DFT results

LaFeO3 (Imma), +1.6% biaxial strain in the (001) plane
functional: r2SCAN
volume: 12.5 Å³/atom
experiment: unstrained LaFeO3 (Pnma): volume 12.14 Å³/atom (275 K, diffraction)

ordered Li0.5Na0.5AlSe2 (I-42m)
functional: HSE06
volume: 24.8 Å³/atom

In4Al3As4P3 (R3m)
functional: PET-OMAD-S (machine-learned potential)
volume: 24.7 Å³/atom

Y4HfRh5 (P4/mmm), +0.5% uniaxial strain along [001]
functional: PBEsol
volume: 18.9 Å³/atom

Ag7Ni2Sn2Sb (P-3m1), P = 12 GPa
functional: PET-OMat-S (machine-learned potential)
volume: 16.3 Å³/atom

Pt3NiS8 (R-3m)
functional: rev-vdW-DF2
volume: 19.2 Å³/atom

stannic sulfide (P2_1/c), biaxially strained by -3% in the (100) plane
functional: HSE06+D3
volume: 28.1 Å³/atom

TeAsBr (P3m1)
functional: PET-MAD-S 1.6+D3(BJ) (machine-learned potential)
volume: 28.9 Å³/atom

ZrPt3Ge2Si2 (Pm)
functional: MACE-MPA-0 (machine-learned potential)
volume: 17.4 Å³/atom

dimorphite (tetraarsenic trisulfide) (Pnma), biaxially strained by +0.5% in the (001) plane
functional: HSE06+D3
volume: 29.0 Å³/atom
experiment: unstrained As4S3 (Pnma): volume 26.28 Å³/atom (diffraction)

MgYPd4SnPb (C2/m), at 10 GPa
functional: PET-OMat-S (machine-learned potential)
volume: 17.5 Å³/atom

ScAl3N4 (Amm2), C2 order
functional: r2SCAN
volume: 11.4 Å³/atom

Hf3Si2 (P4/mbm)
functional: PBEsol
volume: 17.6 Å³/atom

selenious anhydride (Pmc2_1), P = 4 GPa
functional: rev-vdW-DF2
volume: 12.7 Å³/atom
experiment: SeO2 (P42/mbc) at ambient pressure: volume 14.58 Å³/atom (139 K, diffraction)

Hf2Co2Ag (P4/mbm)
functional: r²SCAN+rVV10
volume: 15.6 Å³/atom

Ti2Nb2WRu3 (P4/mmm)
functional: r2SCAN
volume: 15.5 Å³/atom